Calculated properties

formula, symmetry, case, theory, result, observed
NaLiZnO₂, P3m1, -2.4% uniaxial strain parallel to [0001], DFT-HSE06, electron effective mass m* 0.32 m_0, -
In₃GaPAs₃, Cm, (001) plane strained biaxially by +1%, evGW@r2SCAN, calculated band gap 0.51 eV, -
PbRuO3, P21/m, -, PBEsol+DMFT, largest long-lived d-shell local moment in the paramagnetic state 0.018 μB; maximum equal-time d-shell moment 1.506 μB, -
CaIrCoSi2, F222, I-4m2 order, DFT-r2SCAN, length of lattice vector a 5.633 angstrom; b-axis lattice constant 5.634 angstrom; c-axis lattice parameter 9.987 angstrom; theoretical density 7.280 g/cc; mean nearest-neighbour (NN) spacing 2.486 angstrom, -
BaMnSb₂, P4/nmm, -, DFT-HSE06, highest spin moment of any atom 4.488 μB, "BaMnSb2 (I4/mmm): ordered moment 3.95 μB (for Mn, at 4 K, by neutron diffraction, on a single crystal)"
C₆H₈Cl₂N₂Pd, P2/c, (010) plane strained biaxially by +2%, DFT-HSE06, calculated minimum direct energy gap 3.048 eV, -
LaPtInO₆, P312, -, OFR2, formation enthalpy -1.60 eV per atom, -
SrAg₂S₂, I4₁/amd, +1.5% uniaxial strain parallel to [100], DFT-r2SCAN, electron effective mass m* 0.28 m_0, -